{"compound": "tin antimonide", "space_group": "P6/mmm", "method": "DFT (PBEsol)", "computed energy band gap [eV]": 0.0, "measured": "SnSb (alloy, R-3m): band gap 0 eV (metallic, no gap)"}
{"compound": "alpha-Bi₂SeO₅", "system": "biaxial ε∥ = +0.8%, (001) plane", "method": "PBE0", "remark": "doubtful: the step to a band edge, which was taken from another method's bands, may not hold here", "computed energy band gap [eV]": 4.7}
{"compound": "MoReS₂Se₂", "system": "two-dimensional (2D) nanosheet", "method": "PBEsol+SOC", "computed energy band gap [eV]": 0.0}
{"compound": "NaBaZrBiO₆", "space_group": "F-43m", "system": "biaxial ε∥ = +1.2%, (001) plane", "method": "HSE06@PBE", "computed energy band gap [eV]": 2.6}
{"compound": "MgZnO2", "space_group": "P3m1", "system": "at 4 GPa", "method": "HSE06@PBE", "computed energy band gap [eV]": 3.7, "measured": "MgZnO2 (alloy, P63mc): band gap 4.5 eV (film)"}
{"compound": "cesium hexafluoroarsenate", "space_group": "R-3", "system": "constrained to the CsSbF₆ lattice", "method": "PBE0", "computed energy band gap [eV]": 8.0}
{"compound": "Ga5AlN6", "space_group": "Cm", "method": "revPBE+D3(BJ)", "computed energy band gap [eV]": 2.2}
{"compound": "chalcopyrite copper gallium sulfide", "method": "PBEsol0", "computed energy band gap [eV]": 2.7, "measured": "band gap 2.5 eV (chalcopyrite, 298 K, direct)"}
{"compound": "HfAsI", "space_group": "P3m1", "system": "biaxial ε∥ = +1%, (0001) plane", "method": "HSE06 hybrid DFT", "computed energy band gap [eV]": 2.1}
{"compound": "rutile TiO2", "space_group": "P42/mnm", "method": "GW (G0W0@PBE)", "computed energy band gap [eV]": 3.1, "measured": "band gap 3.03 eV (rutile)"}
{"compound": "SnGe₂Se₃", "space_group": "P-3m1", "system": "biaxial ε∥ = +1%, (0001) plane", "method": "LDA (VWN)", "computed energy band gap [eV]": 0.0}
{"compound": "tungsten molybdenum nitride WMo₃N₄", "space_group": "P-3m1", "system": "uniaxial [0001] strain of -2.25%", "method": "rSCAN", "computed energy band gap [eV]": 0.0}